Computed values

At the SCAN level, 3C-SiC [F-43m] shows a directionally averaged hole effective mass (harmonic mean) of 0.474 m₀. Experiment gives SiC (F-43m) a hole mass of 0.45 m_e (3C).
According to DFT-PBE, MgCdZnSe₃ [No. 156] has a B0 of 48 GPa.
At the DFT-PBEsol level, MoTa₂ [No. 164] (lattice fixed to that of NbTa₂) shows a DOS within ~0.2 eV of EF of 1.005 states/eV per atom.
At the DFT-PBEsol level, LiAgO [No. 216] (remark: doubtful: it includes the strain energy of another functional's geometry) shows a ΔHf of -0.67 eV per atom.
At the HSE06@PBE level, trigonal Se [P3221] (+2% uniaxial strain along [0001]) shows a calculated direct band gap of 0.791 eV. Experimentally, unstrained Se (P3221) has a smallest direct gap of 1.95 eV (at an unstated temperature).
At the DFT-PBE level, MgTiO₃ [No. 140] shows a unit-cell edge length a of 5.313 Å, a unit-cell parameter c of 7.534 Å, a density of 3.753 g/cm^3 and a ⟨dNN⟩ of 1.998 Å. In experiments on MgTiO3 (hexagonal, R-3), the density is 3.85 g/cm³ (298 K).
According to HSE06@PBE, Al₂SbBr [No. 8] has a calculated direct band gap of 0.750 eV.
At the PET-OMat-S (machine-learned potential) level, NiHg₄ [No. 229] (remark: without LO-TO splitting) shows a highest-frequency Γ mode without LO–TO splitting of 191 cm⁻¹.
At the HSE06@PBE level, B-Ta₂O₅ shows a calculated E_gap of 5.01 eV. As measured, Ta2O5 (phase not stated) has a band gap of 3.9 eV.
According to DFT-PBEsol, SiO₂ [No. 141] (remark: doubtful: it includes the strain energy of another functional's geometry) has a ΔE (vs. P21 phase) of 135.2 meV per atom.
At the revTPSS level, ZrPb [No. 62] shows a DOS within ~0.2 eV of EF of 0.323 states/eV per atom.
According to DFT-PBEsol, a sheet of HfZrS2Se2 (+1% biaxial strain in its plane) has a ⟨dNN⟩ of 2.578 Å, a thickness t measured between outermost atomic centres of 3.179 Å, a distance from zirconium to the closest atom in its first coordination shell of 2.542 Å and a d_max from Zr to its first coordination shell of 2.692 Å.